{"formula": "Nb2TaHfN4", "sg": "P3m1", "xc": "r²SCAN+rVV10", "density of states within about 0.4 eV of the Fermi level [states/eV per atom]": 0.228}
{"formula": "cubic BaTiO3", "sg": "Pm-3m", "case": "Nb substituting for Ti, 1 in 8", "xc": "PBEsol", "lattice constant a [Å]": 3.998, "mean distance from the doped site to its 6 nearest neighbours [Å]": 1.997, "change in volume per atom [%]": 1.012}
{"formula": "SnGeSi2O8", "sg": "Cmmm", "case": "neutral O-site vacancy (V(O)) (next to 1 O, 2 Si and 1 Sn), simulation box of 24 atoms", "xc": "HSE06", "calculated widest gap near the Fermi level [eV]": 3.491, "calculated gap between filled and empty levels [eV]": 3.491}
{"formula": "AlIn2As3", "sg": "P3m1", "xc": "PBE0", "calculated widest gap near the Fermi level [eV]": 1.477, "calculated gap between filled and empty levels [eV]": 1.477}
{"formula": "MoSiC2", "sg": "P63mc", "case": "(11-20) surface plane, film 4.6 angstroms in thickness", "xc": "PBEsol", "mean distance to the nearest neighbour [Å]": 1.864, "distance between the film's outermost nuclei [Å]": 3.246, "shortest distance between two atoms [Å]": 1.807}
{"formula": "In2GaP3", "sg": "I-4m2", "case": "(100) surface, 8.1 Å film", "xc": "PBE", "electron affinity [eV]": 3.9}
{"formula": "InSc2N3", "sg": "C2/m", "case": "neutral antisite Sc on the In sublattice (Sc(In)), 24-atom cell, chemical potentials of the pure elements", "xc": "LDA", "remark": "doubtful: it includes the strain energy of another functional's geometry", "formation energy [eV]": -4.8}
{"formula": "fluorite-type TiH2", "case": "neutral C interstitial defect (C(i)), titanium-rich, 48 atoms/cell", "xc": "LDA", "remark": "doubtful: it includes the strain energy of another functional's geometry", "formation energy [eV]": 1.7}
{"formula": "PbCuO2", "sg": "P4mm", "xc": "rev-vdW-DF2", "mean Fermi velocity [10⁵ m/s]": 4.686}
{"formula": "ordered Ge0.5Si0.5O2", "sg": "P21", "xc": "LDA", "calculated band gap [eV]": 3.9}
{"formula": "gamma′-Co3Ta", "xc": "PET-OMat-S (machine-learned potential)", "formation energy [eV per atom]": -0.2}
{"formula": "S phase (Al2CuMg)", "case": "(010) surface plane, film 13.8 angstroms in thickness", "xc": "r2SCAN", "work function [eV]": 3.7}
{"formula": "Re2Y", "sg": "P63/mmc", "case": "(10-10) surface plane, film 14.1 angstroms in thickness", "xc": "AM05", "density of states within about 0.2 eV of the Fermi level [states/eV per atom]": 0.759}
{"formula": "NbO", "sg": "Pm-3m", "case": "(110) surface plane, film 9.9 angstroms in thickness", "xc": "r2SCAN", "density of states within about 0.2 eV of the Fermi level [states/eV per atom]": 0.537}
{"formula": "orthorhombic GeS", "case": "two-dimensional structure, layer count 1", "xc": "LDA", "electron effective mass [electron masses]": 0.27}
{"formula": "spinel MnSc2Se4", "case": "neutral Se-site vacancy (V(Se)), simulation box of 28 atoms", "xc": "PBE", "remark": "doubtful: the moment doesn't fit the electron count, so bands are partly filled on this k-mesh", "net spin moment of the cell [μB]": 18.12, "largest spin moment on one atom [μB]": 4.201}
{"formula": "Al5In2AsSb6", "sg": "P1", "case": "neutral In-site vacancy (V(In)) (site 2 of 2), 28-atom cell, chemical potentials of the pure elements", "xc": "PBEsol", "formation energy [eV]": 2.3}
{"formula": "Mg3AuAg2Y3", "sg": "Amm2", "xc": "r2SCAN", "density [g/cm³]": 6.015, "mean distance to the nearest neighbour [Å]": 2.886, "lattice constant a [Å]": 4.567, "lattice constant b [Å]": 13.03, "lattice constant c [Å]": 6.981, "mean distance from Ag to its 6 nearest neighbours [Å]": 2.948}
{"formula": "AlInCTe", "sg": "R3m", "xc": "PBE", "remark": "doubtful: it includes the strain energy of another functional's geometry", "formation energy [eV per atom]": 0.3}
{"formula": "L10 PdPt", "sg": "P4/mmm", "case": "(101) surface, 13.5 Å film", "xc": "LDA", "remark": "doubtful: it includes the strain energy of another functional's geometry", "surface energy [J/m²]": 2.1}
{"formula": "ZnCdMg2O4", "sg": "P4mm", "case": "(110) surface plane, film 11.1 angstroms in thickness", "xc": "PBE", "calculated band gap [eV]": 0.9}
{"formula": "rhombohedral CrCl3", "xc": "LDA", "largest spin moment on one atom [μB]": 2.759, "experimental value": "ordered moment 2.86 μB (single crystal, for Cr, 5.5 K, single-crystal neutron diffraction)"}
{"formula": "rock-salt SnTe", "sg": "Fm-3m", "case": "(001) surface plane, film 12.6 angstroms in thickness", "xc": "SCAN", "remark": "doubtful: it includes the strain energy of another functional's geometry", "surface energy [J/m²]": 0.2}
{"formula": "Ge2Sc2Se2Te3", "sg": "Cm", "xc": "PET-MAD-S 1.6 (machine-learned potential)", "volume [Å³ per atom]": 27}
{"formula": "ordered Hf0.5Ti0.5Si2", "sg": "F222", "case": "(110) surface plane, film 4.3 angstroms in thickness", "xc": "PBE", "remark": "doubtful", "work function [eV]": 3.7}
{"formula": "ZnCd3SSe3", "sg": "Cm", "case": "(010) surface plane, film 8.3 angstroms in thickness", "xc": "PBEsol", "electron affinity [eV]": 4.2}
{"formula": "Al2NiPt", "sg": "I4/mmm", "case": "(100) surface plane, film 8.3 angstroms in thickness", "xc": "r2SCAN", "surface energy [J/m²]": 1.4}
{"formula": "orthorhombic PbO", "case": "two-dimensional structure, layer count 1", "xc": "PBE+D3(BJ)", "cleavage energy [J/m²]": 0.4}
{"formula": "RuCS", "sg": "Pmn21", "case": "(100) surface, 4.3 Å film", "xc": "PBE", "mean distance to the nearest neighbour [Å]": 1.837, "distance between the film's outermost nuclei [Å]": 3.612, "shortest distance between two atoms [Å]": 1.736}
{"formula": "Sn2ZnNi", "case": "film with its surfaces parallel to the (10-10) planes, roughly 7 angstroms thick", "xc": "MS2", "calculated band gap [eV]": 0.0}
{"formula": "BiY2O2", "sg": "I4/mmm", "case": "neutral C interstitial defect (C(i)), -0.75% biaxial strain in the (001) plane of the ordered structure, 25-atom supercell", "xc": "PBE", "density of states within about 0.4 eV of the Fermi level [states/eV per atom]": 0.233}
{"formula": "PtRh", "sg": "R-3m", "case": "(11-20) surface plane, film 5.5 angstroms in thickness", "xc": "CHGNet 0.3.0 (machine-learned potential)", "surface energy [J/m²]": 1.6}